{"formula": "Nb4Ni4SiGe3", "sg": "I4mm, tetragonal", "xc": "PBEsol", "remark": "without LO-TO splitting", "top optical phonon [cm⁻¹]": 401}
{"formula": "SeO2", "sg": "Ama2, orthorhombic", "xc": "DD-PBE0", "calculated band gap [eV]": 5.87}
{"formula": "LiBeSb", "sg": "P63mc", "xc": "r²SCAN0", "calculated smallest direct gap [eV]": 2.486}
{"formula": "KRhSe2", "sg": "R3m", "case": "+3% biaxial strain in the (0001) plane", "xc": "HSE12", "calculated band gap [eV]": 1.87}
{"formula": "ZnTe", "sg": "P3m1, trigonal", "xc": "PBEsol", "volume [Å³ per atom]": 27.9, "measured": "ZnTe (F-43m): volume 28.22 Å³/atom (diffraction)"}
{"formula": "Y3AlO", "sg": "Pm-3m, cubic", "xc": "LDA", "density of states within about 0.2 eV of the Fermi level [states/eV per atom]": 0.522}
{"formula": "Sr3Fe2O5", "sg": "Immm, orthorhombic", "case": "under an applied pressure of 6 GPa", "xc": "v2-sregTM", "remark": "doubtful: the cells may be in different spin or electronic states, so their differences needn't come from the stated change", "density of states within about 0.2 eV of the Fermi level [states/eV per atom]": 0.358, "spin polarisation near the Fermi level [%]": -34.56}
{"formula": "Sr4PbTeSe4", "sg": "I4/m, tetragonal", "xc": "PBEsol", "highest zone-centre vibration of the computed cell [cm⁻¹]": 150.8, "energy of mixing from Sr4PbSe5 and Sr4PbTe5 in the I4/m structure [meV/atom]": 7.907}
{"formula": "NaBiTi2O6", "sg": "R3, rhombohedral", "xc": "r²SCAN+D3(BJ)-ATM", "energy of formation [eV per atom]": -2.68}
{"formula": "Cs2SbOF5", "sg": "I4mm, tetragonal", "xc": "r²SCAN", "lowest optical phonon at the zone centre (negative if imaginary) [cm⁻¹]": 44.01, "mean electronic relative permittivity": 2.116, "long-wavelength refractive index (mean over directions)": 1.455, "birefringence (extraordinary less ordinary index)": 0.012}
{"formula": "Sr2PtAuN", "sg": "P4/mmm, tetragonal", "xc": "PET-OMat-S (machine-learned potential)", "bulk modulus [GPa]": 66}
{"formula": "RbIn2TlSe4", "sg": "P-6m2, hexagonal", "case": "-2% biaxial strain parallel to (10-10)", "xc": "r²SCAN", "static permittivity": 18.2}